Simulation summary

PBE+D3(BJ) gives W₃MoSe₈ in P6̄m2 (+0.5% biaxial strain in the (0001) plane) a calculated Eg (direct) of 1.235 eV.

optB88-vdW gives Hf₃SiO₈ in C2/m a calculated Eg (direct) of 2.795 eV.

PBE0@PBE gives CdZnTe₂ in R3m a calculated Eg (direct) of 2.030 eV.

HSE06@PBE predicts that Cd₂ZnTe₃ in Imm2 has a calculated Eg (direct) of 1.601 eV.

DFT-HSE06 predicts that BaSrScNbO₆ in P4/nmm (-3.6% uniaxial strain along [110]) has a calculated Eg (direct) of 1.904 eV.

B3LYP predicts that Rb3PBr6 in Fm-3m has a calculated Eg (direct) of 3.740 eV.

DFT-r2SCAN gives In₃Ga₂Al₃P₈ in Cm a calculated Eg (direct) of 1.776 eV.

HSE06@PBE predicts that Mg7ZnO8 in P2/m has a calculated Eg (direct) of 5.475 eV.

DFT-PBEsol gives t-HfO₂ (+3% biaxial strain in the (001) plane) a calculated Eg (direct) of 4.041 eV. As measured, unstrained HfO2 (phase not stated) has a smallest direct gap of 5.9 eV.

HSE06@PBE gives Li₄PbSe₂I₂ in P4/mmm (+3.6% uniaxial strain along [100]) a calculated Eg (direct) of 1.324 eV.

HSE06@PBE predicts that a sheet of ZrSnS4 (+2.4% uniaxial strain in its plane, at right angles to a shortest lattice vector, other dimensions held) has a calculated Eg (direct) of 1.772 eV.

DFT-HSE06 predicts that Cs₂LiSbBr₆ in P4/mmm has a calculated Eg (direct) of 0.342 eV.

PBE+D3 gives Li2Ca2Mg2O5 in P-3m1 (on the lattice of Li2Sr2Mg2O5) a calculated Eg (direct) of 3.596 eV.

GLLB-SC predicts that Ge₃Si₁₃ in Cm has a calculated Eg (direct) of 1.295 eV.

HSE06@PBE gives Ga8TeSe7 in P3m1 a calculated Eg (direct) of 1.195 eV.

DFT-HSE06 gives CdSnCl₄ in C2/m (on the lattice of PbSnCl4) a calculated Eg (direct) of 4.071 eV.

HSE06@PBE gives PbSnF₄ in C222₁ (-2% biaxial strain in the (010) plane) a calculated Eg (direct) of 4.057 eV. In the lab, unstrained PbSnF4 (fluorite, Fm-3m) shows a band gap of 3.5 eV (quenched to room temperature).

TPSS predicts that Sn₂ZrTiO₆ in Fm3̄m (on the lattice of Pb2ZrTiO6) has a calculated Eg (direct) of 1.783 eV.

revPBE predicts that Ge₄SnSiN₈ in R3m has a calculated Eg (direct) of 1.297 eV.

HSE06@PBE gives Cd₄Se₃Te in Cm (+1.12% shear strain between [010] and [100]) a calculated Eg (direct) of 1.045 eV.

DFT-PBE gives MgCd₃Zn₂O₆ in Cm (+0.8% biaxial strain in the (001) plane) a calculated Eg (direct) of 0.379 eV.

DFT (LDA) gives Ga₂PSb in P4̄m2 a calculated Eg (direct) of 0.177 eV.

DFT-r2SCAN gives Al₄PAs₃ in P4̄3m (+2% uniaxial strain along [001]) a calculated Eg (direct) of 1.633 eV.

GW (G0W0@LDA) predicts that ScCuS₂ in P3m1 (-2.4% uniaxial strain along [0001]) has a calculated Eg (direct) of 2.672 eV. In experiments on unstrained ScCuS2 (P3m1), the smallest direct gap is 2.3 eV (optical absorption).